formula; symmetry; system; theory; remark; result; expt.
Mg2HgZnS4; I-42m; shear strain of +1.5% between the [100] and [001] directions; vdW-DF-cx; -; electron effective mass 0.19 electron masses; -
Zr3Pt2S7Se3; P3m1; -; revPBE0; -; calculated band gap 1.30 eV; -
TlNiInF6; P312; using the TlNiGaF6 cell parameters; r2SCAN meta-GGA; -; magnetic moment 0.22 μB per atom; -
LaSO; Cmce; shear strain of +3.6% between the [100] and [001] directions; GGA-PBEsol; -; "lowest optical phonon at the zone centre (negative if imaginary) 59.84 cm⁻¹; mean electronic relative permittivity 6.074; long-wavelength refractive index (mean over directions) 2.465"; -
Ti4CuNi; P4/mmm; -; rVV10; -; density of states within about 0.2 eV of the Fermi level 0.648 states/eV per atom; -
Zn3STe2; Imm2; -; EV93; -; "mean electronic relative permittivity 7.111; long-wavelength refractive index (mean over directions) 2.667"; -
Au6CdSb; Pmm2; -; GGA-PBEsol; -; volume 18.2 Å³ per atom; -
SO2; Aea2; under 1 GPa; GLLB-SC; -; calculated smallest direct gap 5.157 eV; -
CsRbOsO4; I-4; I-4 order with 78% unlike pairs; HSE06 hybrid DFT; -; energy relative to the I-4 order with 100% unlike pairs -0.781 meV/atom; -
Cu2AlInO4; R-3m; using the Cu2InGaO4 cell parameters; SevenNet-l3i5 (machine-learned potential); -; bulk modulus 125 GPa; -
GePBr; P63mc; at 3 GPa; r2SCAN+D3(BJ); -; "lattice constant a 3.570 Å; lattice constant c 11.66 Å; density 4.734 g/cm³; mean distance to the nearest neighbour 2.492 Å; shortest distance from P to its first shell of neighbours 2.321 Å; longest distance from P to its first shell of neighbours 2.321 Å"; -
UAu2; Cmmm; (001)-plane biaxial strain: +1%; r2SCAN-L; doubtful: the cells may be in different spin or electronic states, so their differences needn't come from the stated change; "density of states within about 0.4 eV of the Fermi level 1.266 states/eV per atom; largest spin moment on one atom 2.817 μB"; unstrained UAu2 (P6/mmm): ordered moment 1 μB (for U, 2 K, magnetometry and neutron diffraction)